First-principles data

With LDA, we obtain for Ga substituting for Zn (3-fold site) in Zn2SnGeO6 (R3) (1 in 8) a substitution energy of 0.39 eV.
Calculations on the bcc Fe(110) surface (4.0 Å thin film) with PBE yield a work function of 4.79 eV. In experiments on it, the work function is 5.05 eV (bcc, single crystal, (110) face).
With r2SCAN, we obtain for a neutral vacancy on the oxygen sublattice (V(O)) (site 4 of 8) in Ge1 O8 Ti3 (Cm) (36-atom cell, μi = μi(pure element)) a defect formation energy of 4.59 eV.
With WC, we obtain for substitutional nitrogen on the oxygen site (N(O)) (2-fold site) in O2 Ti1 (Pnma) (1 out of 16) (remark: doubtful: it includes the strain energy of another functional's geometry) a substitution energy of 5.02 eV.
With PBEsol+D3, we obtain for a (111)-oriented film of In (thickness ≈ 10 Å, Mg substituted for the outermost In) a work function of 4.06 eV.
With PBEsol+D3, we obtain for a free-standing 2D crystal of P1 Si1 an ionization potential of 5.67 eV.
With PBEsol, we obtain for La1 Y2 (P-6m2) an energy of formation of 0.03 eV per atom.
With PBE+D3(BJ), we obtain for the (010) surface of GaAl3As3Sb (Cm) (10.2 Å film) an electron affinity of 4.30 eV.
With PET-MAD-S 1.6+D3(BJ) (machine-learned potential), we obtain for In2AlGaSb4 (I-42m) a volume of 31.5 Å³ per atom.
With PBE, we obtain for the (110) surface of TiPtSi (F-43m) (6.3 Å film) a surface energy of 2.06 J/m².
Calculations on Zr4Al2SbP (Pm) with RPBE yield a calculated band gap of 0.00 eV.
Calculations on As (Cmce) with r2SCAN+rVV10 yield a calculated band gap of 0.00 eV. When As (Cmce) is measured, the band gap is 0.29 eV (quoted from a scanning tunnelling study).
With LDA, we obtain for the Ta1 Ti2 W3(11-20) surface (P3m1) (4.5 Å thin film) a density of states within about 0.2 eV of the Fermi level of 1.462 states/eV per atom.
Calculations on a neutral aluminum antisite on the copper site (Al(Cu)) in Al3 Cu2 (P-1) (35-atom supercell) with PBEsol yield a density of states within about 0.4 eV of the Fermi level of 0.307 states/eV per atom.
With PBEsol, we obtain for the Ge3 S1 Se1 Te1(11-20) surface (P3m1) (9.9 Å thin film) an electron affinity of 4.14 eV.
Calculations on the Cu2 Ni1 Sn1(100) surface (Pmmn) (6.4 Å thin film) with PW91 yield a calculated band gap of 0.00 eV.
With PBEsol, we obtain for Ca1 S3 Zr1 (Pnma) a lattice constant a of 8.162 Å, a lattice constant b of 3.698 Å, a lattice constant c of 13.87 Å, a density of 3.609 g/cm³, a mean distance to the nearest neighbour of 2.571 Å and a shortest distance between two atoms of 2.477 Å.
With PBE, we obtain for Hf1 N3 Ti2 (Immm) a lattice constant a of 3.088 Å, a lattice constant b of 4.366 Å and a lattice constant c of 9.253 Å.
Calculations on a neutral vacancy on the silver sublattice (V(Ag)) in Ag1 Cd1 (Pm-3m) (supercell of 32 atoms, under silver-rich conditions) with PBEsol yield a defect formation energy of 0.46 eV.
With PBE+D3(BJ), we obtain for substitutional chlorine on the sulfur site (Cl(S)) (next to 3 In) in Ga1 In1 S1 Se1 (P3m1) (1 out of 8) a lattice constant a of 3.822 Å, a lattice constant c of 16.21 Å, a mean distance from the doped site to its 3 nearest neighbours of 2.723 Å and a change in volume per atom of 0.543 %.
With LDA, we obtain for a neutral vacancy on the tellurium sublattice (V(Te)) (next to 2 Ti and 1 Zr) in a sheet of Se2 Te2 Ti1 Zr1 (36-atom cell, μi = μi(pure element)) (remark: doubtful: it includes the strain energy of another functional's geometry) a defect formation energy of 1.63 eV.
Calculations on Ga4Al4N4AsP3 (R3m) with AM05 (remark: doubtful: it includes the strain energy of another functional's geometry) yield an energy of formation of -0.37 eV per atom.
Calculations on a neutral Zr vacancy (15-fold site) in Zr6P2O (C2/m) (27-atom cell, from the pure elements) with PET-OMat-S (machine-learned potential) yield a defect formation energy of 2.76 eV.
Calculations on neutral nitrogen at an interstitial site (N(i)) in Al1 C1 W1 Zr1 (P-6m2) (32-atom cell, μi = μi(pure element)) with PBEsol yield a defect formation energy of -1.10 eV.
With r2SCAN, we obtain for substitutional aluminum on the germanium site (Al(Ge)) in Ge1 Si5 (P2/m) (1 out of 4) (remark: doubtful: it includes the strain energy of another functional's geometry) a substitution energy of 0.85 eV.
Calculations on the As1 Ga1 In1 P1(010) surface (Pm) (14.2 Å thin film) with PBE (remark: doubtful: it includes the strain energy of another functional's geometry) yield a surface energy of 0.56 J/m².
Calculations on neutral interstitial zinc (Zn(i)) in Cd1 In4 O8 Zn1 (F-43m) (28-atom supercell) with PBEsol yield a largest shift of a host atom of 1.335 Å.
Calculations on the orthorhombic RuTe2(100) surface (5.3 Å thin film) with rev-vdW-DF2 yield a work function of 4.12 eV.
With PBEsol, we obtain for substitutional mercury on the aluminum site (Hg(Al)) (site 1 of 2) in Al1 Ga1 In1 P3 (P3m1) (1 out of 6) a substitution energy of 2.02 eV.
Calculations on a neutral vacancy on the copper sublattice (V(Cu)) (site 6 of 6) in Ag7 Al1 Cu6 (Pm) (28-atom cell, μi = μi(pure element)) with MACE-MPA-0 (machine-learned potential) yield a defect formation energy of 0.59 eV.
With PET-OMAD-S (machine-learned potential), we obtain for In3AlGa2P5As (P1) a shear modulus (Hill average) of 33.93 GPa, a Young's modulus (Hill average) of 87.47 GPa, a highest zone-centre vibration of the computed cell of 423.9 cm⁻¹, an energy of mixing from In3Ga3P5As and In3Al3P5As in the Cm structure of 0.945 meV/atom, a Poisson's ratio (Hill average) of 0.289 and a Vickers hardness (empirical estimate) of 5.124 GPa.
Calculations on substitutional zirconium on the lutetium site (Zr(Lu)) in Ga1 Lu1 O3 (P3m1) (-3.6% biaxial strain in the (0001) plane (indexed on the ordered cell), 25% Zr doping) with HSE06 (remark: doubtful) yield a net spin moment of the cell of 0.500 μB and a largest spin moment on one atom of 0.054 μB.